AcFBrI, neutral Ac monovacancy in a sheet, 36-atom cell
functional: HISS
calculated widest gap near the Fermi level: 2.270 eV
calculated gap between filled and empty levels: 1.876 eV
net spin moment of the cell: 1 μB
largest spin moment on one atom: 0.478 μB

WSTe, neutral W-on-Te antisite in a sheet, 48-atom cell
functional: DFT-LDA
remark: doubtful
calculated widest gap near the Fermi level: 0.832 eV

spinel MnSc2S4, neutral Mn-on-Sc antisite, 28-atom cell
functional: r2SCAN+rVV10
remark: not the ground state
calculated widest gap near the Fermi level: 0.649 eV
calculated gap between filled and empty levels: 0.000 eV

Bi6O8S (R-3, #148), Ge-for-Bi substitution, 8.33% Ge
functional: HSE06 hybrid DFT
calculated widest gap near the Fermi level: 2.540 eV
calculated gap between filled and empty levels: 0.000 eV

SnSi2N4 (Pm, #6), Cr-for-Si substitution (site 3 of 4), 1 in 8
functional: DFT (PBEsol)
remark: doubtful
calculated widest gap near the Fermi level: 0.588 eV

Zn3Be3SeTe5 (P3m1, #156), B-for-Be substitution (site 1 of 3), 1 in 9
functional: HSE06 hybrid DFT
calculated widest gap near the Fermi level: 1.208 eV
calculated gap between filled and empty levels: 0.000 eV
net spin moment of the cell: 0.999 μB
largest spin moment on one atom: 0.184 μB

Ga2PSb (P1)
functional: r2SCAN meta-GGA
calculated widest gap near the Fermi level: 0.439 eV
calculated gap between filled and empty levels: 0.439 eV

reidite (zirconium silicate)
functional: optB88-vdW
calculated widest gap near the Fermi level: 4.158 eV
calculated gap between filled and empty levels: 4.158 eV
experimental value: ZrSiO4 (amorphous): band gap 6.0 eV

Cd2Zn3Te5 (Cm), Ga substituting for Cd (site 2 of 2), 1 in 6
functional: HSE06 hybrid DFT
remark: doubtful: the moment doesn't fit the electron count, so bands are partly filled on this k-mesh
calculated widest gap near the Fermi level: 1.230 eV
calculated gap between filled and empty levels: 0.000 eV
net spin moment of the cell: 0.750 μB
largest spin moment on one atom: 0.188 μB
experimental value: Cd0.4Zn0.6Te (alloy, zinc blende, F-43m): optical gap 1.7 eV (film, direct; thermally evaporated, annealed at 400 C in Ar, UV-VIS-NIR spectroscopy)

ZnTe (zinc telluride) (P-3m1, #164), neutral Zn-on-Te antisite, 36-atom cell
functional: HSE06+D3(BJ)
calculated widest gap near the Fermi level: 1.110 eV
calculated gap between filled and empty levels: 0.000 eV
experimental value: undoped ZnTe (F-43m): band gap 2.2 eV (approximate)

Al3GaIn4P8 (Cm, #8)
functional: DFT-LDA
calculated widest gap near the Fermi level: 1.184 eV
calculated gap between filled and empty levels: 1.184 eV

SrHfO3 (strontium hafnate) (R-3, #148)
functional: WC
calculated widest gap near the Fermi level: 4.614 eV
calculated gap between filled and empty levels: 4.614 eV
experimental value: SrHfO3 (cubic perovskite, Pm-3m): band gap 6.1 eV

CuSiO3 (Pmma)
functional: HSE06 hybrid DFT
remark: not the ground state; doubtful
calculated widest gap near the Fermi level: 3.795 eV
experimental value: CuSiO3 (dehydrated dioptase, R-3): band gap 3.52 eV (powder, 300 K, UV-VIS reflectance)

chalcopyrite CuGaSe2 (I-42d)
functional: DSH
calculated widest gap near the Fermi level: 1.898 eV
calculated gap between filled and empty levels: 1.898 eV
experimental value: band gap 1.67 eV (chalcopyrite, direct)

Sn3GeO5 (P2_1, #4), neutral Sn monovacancy (site 2 of 3), 36-atom cell
functional: r2SCAN meta-GGA
calculated widest gap near the Fermi level: 1.374 eV
calculated gap between filled and empty levels: 1.374 eV

Ga2Al9InP6Sb6 (P1), middle pair
functional: HISS
calculated widest gap near the Fermi level: 1.329 eV
calculated gap between filled and empty levels: 1.329 eV

FeSO4 (ferrous sulfate) (Pnma, #62)
functional: HSE06 hybrid DFT
calculated widest gap near the Fermi level: 4.009 eV
calculated gap between filled and empty levels: 4.009 eV
largest spin moment on one atom: 3.570 μB
experimental value: FeSO4 (CrVO4 type, Cmcm): ordered moment 4.1 μB (for Fe)

calcium metasilicate-walstromite, Sr-for-Ca substitution (site 1 of 3), 1 in 6
functional: HSE06 hybrid DFT
calculated widest gap near the Fermi level: 6.411 eV
calculated gap between filled and empty levels: 6.411 eV

MgC2 (magnesium acetylide) (P4_2/mnm, #136), Ge-for-Mg substitution, 1 in 16
functional: HSE06 hybrid DFT
calculated widest gap near the Fermi level: 2.038 eV
calculated gap between filled and empty levels: 2.038 eV

AlGa2ScN4 (P-4m2, #115), neutral Sc-on-Al antisite, 32-atom cell
functional: r2SCAN meta-GGA
calculated widest gap near the Fermi level: 2.812 eV
calculated gap between filled and empty levels: 2.812 eV

Hf2SnSSe5 (P3m1), neutral Se-on-Sn antisite, 36-atom cell
functional: DD-r2SCANH
calculated widest gap near the Fermi level: 1.314 eV
calculated gap between filled and empty levels: 1.314 eV

CuBS2 (I-42d, #122)
functional: TPSSh
calculated widest gap near the Fermi level: 2.460 eV
calculated gap between filled and empty levels: 2.460 eV
experimental value: band gap 3.61 eV (powder, UV-Vis diffuse reflectance)

copper molybdate-III (P-1, #2), Al-for-Cu substitution, 1 in 4
functional: r2SCAN meta-GGA
remark: not the ground state
calculated widest gap near the Fermi level: 0.536 eV
calculated gap between filled and empty levels: 0.000 eV

KHS (Cmcm)
functional: r2SCAN meta-GGA
calculated widest gap near the Fermi level: 3.757 eV
calculated gap between filled and empty levels: 3.757 eV